Calculations on InLuK2O4 in P2/m with SevenNet-0 (machine-learned potential) (remark: without LO-TO splitting) yield a highest Γ-point phonon frequency of 493 1/cm.
Calculations on InB3N4 in P-43m with GFN1-xTB (tight binding) (remark: without LO-TO splitting) yield a highest Γ-point phonon frequency of 892 1/cm.
Calculations on beta-WB with GGA-PBEsol (remark: without LO-TO splitting) yield a highest Γ-point phonon frequency of 674 1/cm.
Calculations on fluorite-type NiSi2 (under +4.5% shear between [110] and [001]) with DFT-LDA (remark: without LO-TO splitting) yield a highest Γ-point phonon frequency of 352 1/cm.
Calculations on CuNiRh in P4mm with GGA-PBEsol (remark: without LO-TO splitting) yield a highest Γ-point phonon frequency of 280 1/cm.
Calculations on LiSr2AgO4 in P4/mmm with GGA-PBEsol (remark: without LO-TO splitting) yield a highest Γ-point phonon frequency of 583 1/cm.
With HSE, we obtain for Zn2HgMgS4 in R3m (biaxial ε∥ = -1.2%, (0001) plane) (remark: without LO-TO splitting) a highest Γ-point phonon frequency of 387 1/cm.
With r²SCAN, we obtain for Ta2SiGe3 in P3m1 (remark: without LO-TO splitting) a highest Γ-point phonon frequency of 393 1/cm.
Calculations on MoSeTe in Pm with rVV10 (remark: without LO-TO splitting) yield a highest Γ-point phonon frequency of 300 1/cm.
Calculations on TiCuGaAl in Pmmm with HSE (remark: without LO-TO splitting) yield a highest Γ-point phonon frequency of 361 1/cm.
With r²SCAN, we obtain for MgCdSSe in Pmm2 (remark: without LO-TO splitting) a highest Γ-point phonon frequency of 334 1/cm.
With HSE, we obtain for Ni2RhSc3 in P4/mmm (remark: without LO-TO splitting) a highest Γ-point phonon frequency of 288 1/cm.
Calculations on PtAg3 in Pm-3m (+2% uniaxial strain along [001], other dimensions held) with MACE-MPA-0 (machine-learned potential) (remark: without LO-TO splitting) yield a highest Γ-point phonon frequency of 153 1/cm.
Calculations on YBaSe2F in P4/mmm with r²SCAN (remark: without LO-TO splitting) yield a highest Γ-point phonon frequency of 423 1/cm.
Calculations on ZrY2N3 in P-3m1 (at 4 GPa) with HSE12s (remark: without LO-TO splitting) yield a highest Γ-point phonon frequency of 542 1/cm.
Calculations on Ni2ZrAs2 in I4/mmm with r²SCAN (remark: without LO-TO splitting) yield a highest Γ-point phonon frequency of 274 1/cm.
Calculations on ordered PbGe0.5Si3.5 in R3m with GGA-PBEsol (remark: without LO-TO splitting) yield a highest Γ-point phonon frequency of 461 1/cm.
Calculations on Ga2SiSe in I-42d with GGA-PBEsol (remark: without LO-TO splitting) yield a highest Γ-point phonon frequency of 402 1/cm.
With GGA-PBEsol, we obtain for zinc-blende AlAs (biaxial ε∥ = +0.75%, (001) plane) (remark: without LO-TO splitting) a highest Γ-point phonon frequency of 351 1/cm. Measurements on unstrained AlAs (zinc blende, F-43m) find a highest zone-centre phonon of 363 cm⁻¹ (Raman).
With PET-OMat-S (machine-learned potential), we obtain for LaYRhPd in Amm2 (remark: without LO-TO splitting) a highest Γ-point phonon frequency of 155 1/cm.
With PET-OMAD-S+D3(BJ) (machine-learned potential), we obtain for CuBa4LiC2O10 in I-42m (+1.5% [100] uniaxial strain, lateral dimensions fixed) (remark: without LO-TO splitting) a highest Γ-point phonon frequency of 1427 1/cm.
Calculations on AlInSc2N4 in P2/m with PET-OMAD-S (machine-learned potential) (remark: without LO-TO splitting) yield a highest Γ-point phonon frequency of 671 1/cm.
Calculations on GaCd2AuTe4 in I-42m with r²SCAN (remark: without LO-TO splitting) yield a highest Γ-point phonon frequency of 192 1/cm.
Calculations on ZnPb4Se2Te3 in R3m (with the lattice vectors of Pb4CdSe2Te3) with MACE-MPA-0 (machine-learned potential) (remark: without LO-TO splitting) yield a highest Γ-point phonon frequency of 149 1/cm.